Simulation summary

Formula & Symmetry & Case & Functional & Remark & Result & experiment \\
\hline
NbPtGe & Pnma & (010)-oriented surface, 5.9 Å thick & r2SCAN meta-GGA & - & surface energy 1.98 J/m^2 & - \\
SiAsS & P-1 & isolated sheet, 4-layer-thick film & revTPSS & doubtful: the cell may not be fully relaxed & valence band maximum below the vacuum level 5.27 eV & - \\
ilmenite-type calcium stannate & - & Se substitutional on O, 1/24 substitution & HSE06 hybrid DFT & - & computed largest gap near E$_{F}$ 3.692 eV; computed highest occupied to lowest unoccupied eigenvalue gap 3.692 eV & undoped CaSnO3 (R-3): band gap = 4.4 eV (powder, optical absorption) \\
BRh$_{2}$Zn & P2$_{1}$/m & V$_\text{B}$ (q = 0) center, 32 atoms per supercell & r2SCAN+SOC & - & electronic density of states near the Fermi level (within about 0.4 eV) 0.447 states/eV per atom & - \\
In$_{4}$GaP$_{3}$As$_{2}$ & Imm2 & - & PET-OMAD-S (machine-learned potential) & without LO-TO splitting & ω$_{max}$(Γ) 339 cm⁻¹ & - \\
W$_{2}$Ru$_{2}$Cu$_{3}$Ni & Fmmm & - & HSE06 hybrid DFT & - & Debye temperature from elastic constants 308.1 K & - \\
VRh7 & Fm-3m & neutral Rh vacancy (next to 10 Rh and 2 V), 32-atom cell & r2SCAN meta-GGA & - & average outward relaxation of the first-neighbor shell around the defect -0.046 Å; displacement d$_{max}$ of the most displaced host atom 0.114 Å & - \\
TaW$_{2}$S$_{6}$ & Cm & N substitutional on S (site 1 of 6), 1/30 substitution & r2SCAN+D3(BJ) & - & energy of substitution 1.77 eV & - \\